| formula | space group | functional | cell volume per atom [Å^3/atom] | experiment |
|---|---|---|---|---|
| rhombohedral Zn₄Pb₂S₅Se | R3m | GGA-PBEsol | 23.8 | - |
| tetragonal Pb₄Sr | I4/mmm | PET-MAD-S 1.6 (machine-learned potential) | 35.9 | - |
| cubic Rh₆Ti₂B | Fm-3m | GGA-PBEsol | 13.2 | - |
| tetragonal chalcocite (copper(I) sulfide) | - | HSE | 15.1 | volume = 15.02 Å³/atom (diffraction) |
| monoclinic InMoOCl₄ | C2 | optPBE-vdW | 24.9 | - |
| monoclinic CaSr₂BaSe₂S₂ | P2/m | PET-OMat-S (machine-learned potential) | 30.1 | - |
| rhombohedral scandia | R-3c | HSE | 11.6 | Sc2O3 (Ia-3): volume = 11.92 Å³/atom (diffraction) |
| trigonal In₂ScN₃ | P3m1 | r²SCAN | 15.3 | - |
| orthorhombic ordered Ba₂Zn₀.₅Cd₀.₅ | Cmmm | r²SCAN+SOC | 45.7 | - |
| tetragonal Sn₂CdMgP₄ | I-4 | PET-OMat-S+D3(BJ) (machine-learned potential) | 24.9 | - |
| monoclinic Cu₃Ag₂Pt | P2/m | BLYP | 15.4 | - |
| tetragonal AlZn₂NaS₄ | I-42m | PET-MAD-S 1.6+D3(BJ) (machine-learned potential) | 20.7 | - |